DFT results

Crystal; Space group; measured; Theory; Result
calcium manganese oxide (Ca₄MnO₆); R3̄c, #167; -; r2SCAN; "largest atomic magnetic moment 2.49 Bohr magnetons; saturation magnetization 0.00 T; energy change from FM to the most stable non-FM ordering -4 meV per magnetic atom"
thorium magnesium germanide (ThMg₂Ge₂); P3̄m1, #164; -; r2SCAN+rVV10; atomic volume 24 Å³/atom
ICl; Aem2, #39; ICl (α, P21/c): density 3.86 g/cm³ (273 K); r2SCAN+rVV10; "ρ_calc 4.02 g/cm^3; ΔE vs. competing phases 43 meV per atom; E_coh 1.59 eV per atom"
PbBiO₂Cl; I4mm, #107; PbBiO2Cl (alloy, I4/mmm): band gap 2.55 eV (optical absorption edge); HSE06 with spin-orbit coupling; "proportion of conduction band edge spin polarization along one axis, HSE06 hybrid functional 50 %; conduction-band-edge spin splitting calculated with HSE06 90 meV; energy gap Eg from the HSE06 hybrid functional with spin–orbit interaction 2.61 eV; VBM spin splitting (HSE06) 1 meV; overall uniaxial spin fraction at the conduction band minimum in HSE06 50 %; HSE06+SOC band gap indirectness (E_dir − Eg) 0.03 eV"